## cubic Na3Sb (Fm-3m)
GGA-PBEsol results
volume per atom: 25.9 Å³ per atom
measured: Na3Sb (P63/mmc): volume = 29.48 Å³/atom (diffraction)

## zinc-blende FeN (F-43m), +0.5% biaxial strain in the (001) plane
PET-OMat-S (machine-learned potential) results
volume per atom: 9.4 Å³ per atom
measured: unstrained FeN (F-43m): volume = 9.99 Å³/atom (diffraction)